Calculated properties

IrZrPr in P4/nmm, no. 129; r²SCAN; incompressibility: 102 GPa
ordered Sn0.75Si0.25O2 in Immm, no. 71; HSE06; calculated minimum vertical gap between the valence and conduction bands: 3.37 eV
ordered Mg0.5Hg0.5Te in R3m, no. 160; Boltzmann equation in r²SCAN; max/min LTC anisotropy at room temperature (DFT-r2SCAN + BTE): 1.53; worst-direction phonon thermal conductivity kph at room temperature (Boltzmann transport, r2SCAN): 1.32 W/(m K); mode-averaged phonon linewidth normalized by frequency at room temperature with the r2SCAN meta-GGA: 5.4 %; average lattice thermal conductivity at room temperature from the Boltzmann transport equation with r2SCAN: 1.78 W/(m K)
WTeS in P-3m1, no. 164; r²SCAN+rVV10; BTE-calculated LTC along the a axis at room temperature using r2SCAN: 41.83 W/(m K); lattice thermal conductivity along the b axis at room temperature (BTE, r2SCAN): 41.83 W/(m K); c-axis phonon thermal conductivity κph at room temperature (Boltzmann transport equation, r²SCAN meta-GGA): 0.93 W/(m K); Λ at κ_cum/κL = 0.5 (r2SCAN phonon BTE, 300 K): 132.5 nm; direction-averaged phonon thermal conductivity of the isotopically pure crystal at room temperature from the Boltzmann transport equation with r2SCAN: 29.93 W/(m K); r2SCAN BTE 4ph share of heat-carrying phonon scattering at room temperature: 2.8 %
Ba5In4Bi5 in P4nc; r²SCAN+rVV10; incompressibility: 34 GPa
VPaO5 in C2/c, no. 15; HSE06; BTE-calculated κ_latt in the direction of easiest heat flow at room temperature (DFT-HSE06): 3.42 W/(m K); ratio of polycrystalline to single-crystal lattice thermal conductivity for 50 nm grains at room temperature in HSE06: 73.7 %
Ti2ZrSb in Cmcm, no. 63, (101) face; r²SCAN; specific surface energy: 1.65 J/m²
ordered ZrSe1.5S1.5 in Pm, no. 6; r²SCAN+rVV10; ε(0): 10.9
hafnium orthosilicate in I4_1/amd, no. 141; Boltzmann equation in r²SCAN; off-diagonal fraction κOD/κL at room temperature (BTE, r2SCAN): 1.60 %; max/min LTC anisotropy at room temperature (DFT-r2SCAN + BTE): 1.15; lattice thermal conductivity along the least conductive direction at room temperature (r2SCAN): 19.3 W/(m K); ⟨Γ/ω⟩ (phonon BTE, r2SCAN, 300 K): 1.00 %; average lattice thermal conductivity at room temperature from the Boltzmann transport equation with r2SCAN: 20.31 W/(m K); vs expt.: thermal conductivity 13.3 W/(m K) (polycrystal, 97.6% dense, 303 K, laser flash and hot disk)
ordered Zr0.25Ti0.75N in Cmmm, no. 65; PBEsol; net spin moment: 0.00 μ_B/atom
SnMgCs2Te4 in I-42m, no. 121; r²SCAN; BTE-calculated LTC along the a axis at room temperature using r2SCAN: 0.56 W/(m K); lattice thermal conductivity along the b axis at room temperature (BTE, r2SCAN): 0.56 W/(m K); c-axis phonon thermal conductivity κph at room temperature (Boltzmann transport equation, r²SCAN meta-GGA): 1.45 W/(m K); Λ at κ_cum/κL = 0.5 (r2SCAN phonon BTE, 300 K): 10.9 nm; direction-averaged phonon thermal conductivity of the isotopically pure crystal at room temperature from the Boltzmann transport equation with r2SCAN: 0.87 W/(m K); r2SCAN BTE 4ph share of heat-carrying phonon scattering at room temperature: 12.4 %
1T-HfTe2 in P-3m1; r²SCAN+rVV10; daylight transmittance at a film thickness of 10 nm: 48 %; negative of the ratio of the real to the imaginary part of the permittivity at 633 nm: 0.30; R at 633 nm: 54 %; absolute reflectance anisotropy between polarizations at 633 nm: 36 points; ⟨ε2^inter⟩ (λ = 800–2500 nm): 9.5; volume-normalized absorption cross-section of a small spherical particle in water, averaged over λ = 700–1350 nm: 3.0 μm² per μm³